First-principles data

Q: What does DFT (r2SCAN) give for ZnPdF6 (R-3)?
A: The net magnetic moment is 0.00 μB per atom.

Q: What does DFT (r2SCAN) give for Mn4Se5 (manganese selenide) (C2/m, no. 12)?
A: The net magnetic moment is 2.00 μB per atom.

Q: What does DFT (r2SCAN) give for K2AuAlAs2 (Ibam)?
A: The net magnetic moment is 0.00 μB per atom.

Q: What does HSE06+D3 give for SbSeBr (Pnma, no. 62)?
A: The formation energy is -0.46 eV per atom.

Task: estimate the r2SCAN+U result for Bi2ZnFeO6 (bismuth zinc iron oxide) (Pm, no. 6).
Answer: largest atomic moment 3.35 μB, magnetisation 0.00 T and lead of parallel spins over the best other order -15 meV per magnetic atom

Q: What does DFT (r2SCAN) give for Be2SiO4 (R-3, no. 148)?
A: The density is 2.97 g/cm³, the energy above competing phases is -15 meV/atom and the cohesive energy is 6.39 eV/atom.
Experiment gives it a density of 2.98 g/cm³ (phenacite).

Task: estimate the r2SCAN+rVV10 result for MgHSO4F (Cc, no. 9).
Answer: volume 10.7 Å³ per atom

Q: What does DFT (r2SCAN) give for Cs2GeSi (C2/c, no. 15)?
A: The formation energy is -0.23 eV per atom.

Q: What does r2SCAN+rVV10 give for AgYCdTe3 (silver yttrium cadmium telluride) (R3m, no. 160)?
A: The computed band gap is 1.27 eV.

Q: What does DFT-PBE give for NaHF2 (I4/m, no. 87) (no spin)?
A: The volume is 18.2 Å³ per atom.
Experiment gives NaHF2 (R-3m) a volume of 11.98 Å³/atom (diffraction).

Task: estimate the r2SCAN+U result for CoBaTeO6 (C2/c, no. 15).
Answer: density 5.38 g/cm³ and energy above competing phases 3 meV/atom

Task: estimate the r2SCAN+rVV10 result for SrInGaAs2 (strontium indium gallium arsenide) (P-3m1, no. 164).
Answer: density 5.36 g/cm³, cohesive energy 3.52 eV/atom and states at Fermi level 0.002 per eV per atom

Task: estimate the DFT-PBE result for Rb2WO4 (rubidium tungsten oxide) (Cmcm, no. 63).
Answer: net magnetic moment 0.00 μB per atom

Task: estimate the DFT (r2SCAN) result for Mn2CrHf2N5 (manganese chromium hafnium nitride) (C2/m, no. 12).
Answer: net magnetic moment 0.00 μB per atom

Q: What does DFT-PBE give for intermetallic NpOsPt (Cm, no. 8)?
A: The formation energy is -0.26 eV per atom.

Task: estimate the r2SCAN+rVV10 result for MoI2Cl (Amm2, no. 38).
Answer: computed least direct gap 1.81 eV

Task: estimate the DFT (r2SCAN) result for intermetallic YNiGa (P-62m, no. 189).
Answer: density 6.81 g/cm³, energy above competing phases 31 meV/atom, cohesive energy 4.50 eV/atom and states at Fermi level 0.77 per eV per atom

Task: estimate the HSE06 with spin-orbit coupling result for KBiZn2Te4 (potassium bismuth zinc telluride) (P-3m1, no. 164).
Answer: computed band gap 1.00 eV

Q: What does DFT (r2SCAN) give for CaPb2WO6 (calcium lead tungsten oxide) (Pc, no. 7)?
A: The density is 8.27 g/cm³, the energy above competing phases is 31 meV/atom and the cohesive energy is 5.47 eV/atom.

Q: What does optB86b-vdW give for AcTe2S (Cmcm)?
A: The volume is 30.1 Å³ per atom.

Task: estimate the DFT (r2SCAN) result for spinel Cr2ZnSe4.
Answer: largest atomic moment 2.92 μB
Experiment gives it an ordered moment of 3 μB (for Cr, 4.2 K).

Q: What does DFT (r2SCAN) give for DyRh3C (Pm-3m)?
A: The shear modulus is 83 GPa and the Young's modulus is 222 GPa.

Task: estimate the r2SCAN+rVV10 result for TiS3 (P21/m) (species: BaCu2S2 KCuS, start: crystal).
Answer: energy given off on taking up solid BaCu2S2 0.7 eV per formula unit of BaCu₂S₂ and mass that the first step takes up as BaCu2S2 228.1 %

Q: What does DFT (r2SCAN) give for YNi2 (P6/mmm)?
A: The shear modulus is 42 GPa and the Young's modulus is 112 GPa.

Task: estimate the DFT (r2SCAN) result for GdFe3NiB4 (Pmn21).
Answer: largest atomic moment 7.00 μB, magnetisation 0.00 T, size of the spin polarisation at Fermi level 0.0 % and lead of parallel spins over the best other order -26 meV per magnetic atom

Q: What does DFT-PBE give for BaNdMo2O6 (P4/mmm) (no spin)?
A: The shear modulus is 54 GPa and the Young's modulus is 149 GPa.

Q: What does DFT (r2SCAN) give for intermetallic LuHfPt2Pb (P4_2/mnm, no. 136)?
A: The density is 15.52 g/cm³, the energy above competing phases is 39 meV/atom, the cohesive energy is 5.98 eV/atom and the states at Fermi level is 0.41 per eV per atom.

Task: estimate the an optimally tuned hybrid (PBE-based, with a spin-orbit correction) result for BaLiSeF (P4/nmm, no. 129).
Answer: computed excess of the least direct gap over the band gap, by the optimally tuned hybrid 0.00 eV

Q: What does r2SCAN+rVV10 give for Rb2Co3Se4 (rubidium cobalt selenide) (Ibam, no. 72)?
A: The volume is 25.1 Å³ per atom.

Q: What does DFT-PBE give for Os (P63/mmc)?
A: The formation energy is 0.00 eV per atom.

Task: estimate the DFT (r2SCAN) result for RuIrP (ruthenium iridium phosphide) (F-43m, no. 216).
Answer: volume 14.1 Å³ per atom

Task: estimate the r2SCAN+U result for ZnFe2O4 (zinc iron oxide) (R3m, no. 160).
Answer: formation energy -1.69 eV per atom
When ZnFe2O4 (franklinite, Fd-3m) is measured, the formation enthalpy is -1188.1 kJ/mol (298.15 K).